DFT results

Q: What does DFT-r2SCAN give for SrCa5As3At3 [Cm] (at 6 GPa)?
A: The cell volume per atom is 29 A^3/atom.

Task: estimate the DFT-HSE06 result for TaVSi2Sb2 [P4mm].
Answer: cell volume per atom 17 A^3/atom

Task: estimate the SevenNet-0+D3(BJ) (machine-learned potential) result for LaYO2 [R-3m] (at 1.5 GPa).
Answer: cell volume per atom 20 A^3/atom

Task: estimate the DFT-r2SCAN result for MoMn2Al [Fm-3m] (-3% biaxial strain in the (001) plane) (remark: doubtful).
Answer: cell volume per atom 14 A^3/atom

Q: What does PET-OMAD-S (machine-learned potential) give for the In-Rh-Pd-Zn compound InRhPdZn [F-43m, No. 216]?
A: The cell volume per atom is 15 A^3/atom.

Task: estimate the DFT-HSE06 result for cesium rubidium rhenium oxide (CsRb2ReO4) [I-4, No. 82].
Answer: cell volume per atom 23 A^3/atom

Q: What does DFT-PBEsol give for potassium gold carbide (KAuC2) [P42/mmc, No. 131] (-2.4% biaxial strain in the (001) plane)?
A: The cell volume per atom is 24 A^3/atom.

Task: estimate the TM result for B33 TiNi (-0.5% biaxial strain in the (001) plane).
Answer: cell volume per atom 13 A^3/atom
In the lab, unstrained TiNi (P21/m) shows a volume of 13.70 Å³/atom (diffraction).

Task: estimate the DFT-PBEsol result for lanthanum gold selenide (LaAuSe2) [Pnnm, No. 58] (-1.5% biaxial strain in the (010) plane).
Answer: cell volume per atom 27 A^3/atom

Task: estimate the DFT-HSE06 result for beta-W (-1.5% biaxial strain in the (001) plane).
Answer: cell volume per atom 16 A^3/atom
Experimentally, unstrained W (Pm-3n) has a volume of 16.42 Å³/atom (diffraction).

Q: What does DFT-HSE06 give for the Cu-Al compound Cu2Al [Fm-3m, No. 225]?
A: The cell volume per atom is 15 A^3/atom.

Task: estimate the DFT-PBEsol result for barium beryllium phosphide (BaBe2P2) [I4/mmm, No. 139].
Answer: cell volume per atom 18 A^3/atom